Computed values

Q: What does PBE give for CuBS (R3m)?
A: The crystal density is 4.39 g/cm3, the energy above the convex hull of competing phases is 347 meV per atom and the crystal binding energy relative to isolated atoms is 4.17 eV/atom.

Task: estimate the HSE06 result for alpha-HC(NH2)2SnI3 (Amm2).
Answer: calculated energy gap 1.06 eV

Q: What does HSE06 give for ordered Na1.75Li0.25O (Pm)?
A: The calculated E_g^dir is 3.79 eV.

Q: What does r2SCAN+U, harmonic give for rubidium hexafluorotitanate (P-3m1) (element: Ti)?
A: The r2SCAN+U frequency of the lowest zone-center optical mode (imaginary reported as negative) is 73 1/cm, the highest Γ-point phonon frequency without LO-TO splitting (r2SCAN+U) is 595 1/cm, the r2SCAN+U frequency of the lowest cell-doubling zone-boundary phonon (imaginary modes listed as negative) is 52 1/cm, the largest imaginary phonon frequency (r2SCAN+U, reported as negative, 0 if none) is 0 1/cm, the highest lattice vibrational frequency from r2SCAN with a Hubbard U correction is 664 1/cm and the average phonon frequency (r2SCAN+U) is 241 1/cm.

Task: estimate the r2SCAN result for Ra2MgTeO6 (R-3m).
Answer: volume 14.7 Å^3/atom

Q: What does HSE06 give for K3NaPd2As4 (Pmmn)?
A: The calculated E_g^dir is 1.57 eV.

Q: What does r2SCAN+rVV10 give for KGdO2 (R-3m)?
A: The maximum local magnetic moment is 6.86 Bohr magnetons, the μ_0M_s is 0.00 T and the energetic preference for ferromagnetism over the lowest-lying alternative ordering is -4 meV per magnetic atom.

Task: estimate the r2SCAN+rVV10 result for linzhiite (iron disilicide).
Answer: volume 12.2 Å^3/atom
Measurements on FeSi2 (P4/mmm) find a volume of 12.47 Å³/atom (diffraction).

Q: What does PBE give for Sr3InO (Pm-3m)?
A: The crystal density is 4.56 g/cm3, the crystal binding energy relative to isolated atoms is 3.34 eV/atom and the DOS(E_F) is 1.05 per eV per atom.

Task: estimate the PBE result for C15 CaPd2 (Fd-3m).
Answer: magnetic moment 0.00 μB/atom

Task: estimate the r2SCAN+rVV10 result for AgCuI2 (I-42d).
Answer: magnetic moment 0.00 μB/atom

Q: What does r2SCAN+U+rVV10 give for TiVO3 (R3c)?
A: The crystal density is 4.72 g/cm3 and the energy above the convex hull of competing phases is 15 meV per atom.

Q: What does r2SCAN give for AgZrF6 (P-1)?
A: The volume is 15.5 Å^3/atom.

Task: estimate the HSE06 result for Na3BO3 (P-1).
Answer: calculated E_g^dir 4.92 eV

Q: What does r2SCAN+U give for strontium cobaltite (P63/mmc) (remark: the magnetic order is undecided)?
A: The magnetic moment is 0.20 μB/atom.
As measured, SrCoO3 (Pm-3m) has a net moment of 0.5 μB/atom (on a bulk sample).

Q: What does r2SCAN+U give for Mo2HF7 (I41md)?
A: The maximum local magnetic moment is 1.74 Bohr magnetons, the μ_0M_s is 0.00 T and the energetic preference for ferromagnetism over the lowest-lying alternative ordering is -23 meV per magnetic atom.